Calculated properties

Compound & Space group & System & Method & Remark & Result & lab value \\
\hline
Sc2PbSnO6 & R3, no. 146 & under biaxial strain of +2% in the (0001) plane & SevenNet-l3i5 (machine-learned potential) & - & strain energy Es 8.898 meV atom⁻¹; mean biaxial stress (tension positive) 5.262 GPa & - \\
PtAg3 & Pm-3m, no. 221 & +2% (111) biaxial strain, out-of-plane dimension fixed & r2SCAN & without LO-TO splitting & highest Γ-point phonon frequency 160 cm⁻¹ & - \\
Al6PAs5 & C222, no. 21 & - & PBEsol & - & electron effective mass m* 0.30 m0 & - \\
YPdAl2 & Cmcm, no. 63 & - & LDA & doubtful: it includes the strain energy of another functional's geometry & E_form -0.82 eV/atom & - \\
Li9NSe3 & Pm-3m & on the lattice of Li9NS3 & PBEsol & doubtful; without LO-TO splitting & highest Γ-point phonon frequency 597 cm⁻¹ & - \\
NiSnTe2 & R-3m, no. 166 & - & r2SCAN & - & E_form -0.08 eV/atom & - \\
Mg2Zn3O5 & I-4m2, no. 119 & under biaxial strain of -2% in the (001) plane & PBEsol & - & strain energy Es 3.270 meV atom⁻¹; mean biaxial stress (tension positive) -2.164 GPa & - \\
Ta2ZrWC3 & R3m, no. 160 & - & PBEsol & - & E_form -0.55 eV/atom & - \\
CaLaZnCu & P3m1, no. 156 & - & HSE03+SOC & - & computed energy band gap 0.00 eV & - \\
Al7P2As2Sb3 & R3m, no. 160 & - & PBEsol & - & stiffness matrix element C13 35.24 GPa; stiffness matrix element C33 130.1 GPa; stiffness matrix element C44 30.31 GPa; Poisson's ratio νH in the Hill approximation 0.272; Vickers hardness HV from an empirical formula 5.292 GPa; polycrystalline P-wave velocity 5.514 km s⁻¹ & - \\
MgCdPbZnSe4 & I-4 & - & PET-OMAD-S+D3(BJ) (machine-learned potential) & - & E_form -0.58 eV/atom & - \\
CuCoP & F-43m, no. 216 & - & MACE-MPA-0 (machine-learned potential) & - & polycrystalline P-wave velocity 5.971 km s⁻¹; shear sound speed (polycrystalline) 2.886 km s⁻¹; Debye temperature (elastic) 419.3 K & - \\
BaSi2 & P4332 & - & PET-OMAD-S (machine-learned potential) & - & K0 51 GPa & BaSi2 (Pnma): bulk modulus = 27.9 GPa \\
In2Ga2AsP3 & P3m1, no. 156 & at the lattice parameters of In2Al2AsP3 & PBEsol & - & lowest optical phonon frequency at Γ (imaginary shown as negative) 41.13 cm⁻¹ & - \\
BaK2HfSe3S & P1, no. 1 & - & r2SCAN & - & Debye temperature (elastic) 165.8 K & - \\
Cu2SbNS8 & C2 & - & rVV10 & - & E_form 0.16 eV/atom & - \\
CaAg2As2 & P-3m1, no. 164 & - & MACE-MPA-0 (machine-learned potential) & doubtful: it relaxed to a cell whose proportions differ from the given one's by over 8% & stiffness matrix element C44 16.61 GPa; Poisson's ratio νH in the Hill approximation 0.341; polycrystalline P-wave velocity 3.384 km s⁻¹; shear sound speed (polycrystalline) 1.661 km s⁻¹; Debye temperature (elastic) 195.4 K & - \\
WMo2Se2Te4 & P-6m2, no. 187 & - & HISS & - & computed energy band gap 0.88 eV & - \\
AgBTe2 & I-42d & - & SevenNet-l3i5 (machine-learned potential) & - & cell volume per atom 25.3 Å^3/atom & - \\
Pt5Rh & P4/mmm, no. 123 & - & PBEsol & - & E_form -0.01 eV/atom & - \\
HfGeO4 & I41/a, no. 88 & under biaxial strain of +2.4% in the (001) plane & DD-RSH-CAM+SOC & - & computed minimum vertical band gap 7.242 eV & - \\
CsInSe & C2/m & - & AM05 & - & E_form -0.70 eV/atom & - \\
In3GaAlN5 & R3m, no. 160 & under biaxial strain of +1.5% in the (10-10) plane & GW (G0W0@HSE06) & - & computed energy band gap 1.07 eV & - \\
Au2CdSiSeTe3 & Cm, no. 8 & - & r2SCAN+rVV10+SOC & - & E_form -0.12 eV/atom & - \\